First-principles data

When α-disodium disulfide (P-62m, #189) is calculated with PET-MAD-S 1.6 (machine-learned potential), the volume is 22 Å³/atom. Experimentally, NaS (R-3m) has a volume of 26.23 Å³/atom (diffraction).

We ran vdW-DF3-opt1 on orthorhombic Ru3Mn3NbTa2Ti3 (Cmm2, #35) and found that its density of states N(E) averaged over approximately EF ± 0.4 eV is 0.357 states/eV per atom.

We ran vdW-DF on BiGeTe2 (R-3m) and found that its formation enthalpy is 0.0 eV per atom.

We ran r²SCAN on ZrSn3O8 (Pmmm) (remark: doubtful: two programs disagree under PBEsol) and found that its average nearest-neighbor distance at the 6-coordinate Zr site is 2.091 Å.

We ran PET-OMAD-S (machine-learned potential) on BeTe (F-43m) and found that its volume is 22 Å³/atom.

When tetragonal CdNaCsS2 (I-4m2, #119) is calculated with HSE, the calculated bandgap energy is 2.8 eV.

When rhombohedral AlGaNP (R3m, #160) is calculated with MACE-MPA-0 (machine-learned potential), the elastic tensor component C44 is 39.66 GPa, the Hill-averaged Poisson ratio is 0.291, the empirically predicted hardness HV is 6.469 GPa, the polycrystalline P-wave velocity is 6.272 km s⁻¹, the shear sound speed (polycrystalline) is 3.402 km s⁻¹ and the Debye temperature from elastic wave velocities is 449.5 K.

When L12 Pt3In (Pm-3m) (+1.6% biaxial strain in the (111) plane) is calculated with DFT-LDA, the volume is 16 Å³/atom. Measurements on unstrained Pt3In (Pm-3m) find a volume of 15.86 Å³/atom (diffraction).

We ran SevenNet-l3i5 (machine-learned potential) on ScRhSi (P-62m) and found that its formation enthalpy is -1.1 eV per atom.

When trigonal AlInN2 (P3m1, #156) (at 6 GPa) is calculated with PET-OMAD-S (machine-learned potential), the volume is 12 Å³/atom.

When SrSnWO6 (P312) is calculated with DD-RSH-CAM, the calculated Eg^dir is 5.695 eV.

We ran r²SCAN on tetragonal ZnTiSc2 (P4/mmm, #123) and found that its softest optical mode frequency at q = 0 (negative if unstable) is 147.4 1/cm.